First-principles data

Calculations on a (112̄0) slab of wurtzite MnTe in P6₃mc, #186 (film thickness 8.9 Å) with GGA-PBEsol (remark: not the ground state) yield a calculated band gap of 0.00 eV. In the lab, MnTe (P63mc) shows a band gap of 2.5 eV (film, 100 nm, Tauc plot from transmittance and reflectance). With HSE, we obtain for a (110) slab of elpasolite Rb₂NaCrF₆ (film thickness 11.9 Å) a calculated band gap of 5.11 eV. Calculations on a (100) slab of Y₃ZnN in Cmcm, #63 (film thickness 7.0 Å) with DFT-LDA yield a calculated band gap of 0.00 eV. Calculations on K₅PdAgO₂ in P4/mmm, #123 with r²SCAN yield a calculated band gap of 0.23 eV. Calculations on the (11-20) surface of MgCd4Se2Te3 in R3m (4.5 Å film) with r²SCAN yield a calculated band gap of 2.48 eV. With r2SCAN+rVV10, we obtain for the (110) surface of Sc2Zr3Ni2 in C2/m (9.3 Å film) a calculated band gap of 0.00 eV. With PBE0@PBE, we obtain for a (100) slab of t-HfO₂ (film thickness 5.3 Å) (remark: doubtful: the cell's symmetry or starting geometry may have kept it from a lower structure) a calculated band gap of 4.98 eV. Measurements on bulk HfO2 (phase not stated) find a band gap of 5.8 eV (approximate). With DFT-LDA, we obtain for a (010) slab of In₂AsSb in C2/m, #12 (film thickness 10.1 Å) a calculated band gap of 0.00 eV. In experiments on InAs0.50Sb0.50 (alloy, zinc blende, F-43m), the band gap is 0.11 eV (film, 5 K, magneto-infrared transmission). With TM, we obtain for β-ZrSi in Cmcm a calculated band gap of 0.00 eV. In the lab, ZrSi (B27, Pnma) shows a band gap of 0 eV (metallic, no gap). Calculations on a (010) slab of Ag₂GeS₃ in Imm2, #44 (film thickness 11.6 Å) with HSE yield a calculated band gap of 1.19 eV. In experiments on bulk Ag2GeS3 (Cmc21), the band gap is 1.98 eV (optical absorption edge). With vdW-DF3-opt1, we obtain for BiInO₃ in R3c, #161 a calculated band gap of 3.21 eV. With GGA-PBEsol, we obtain for a (100) slab of Ni₇GaP₂ in I4/mmm, #139 (film thickness 3.6 Å) a calculated band gap of 0.00 eV.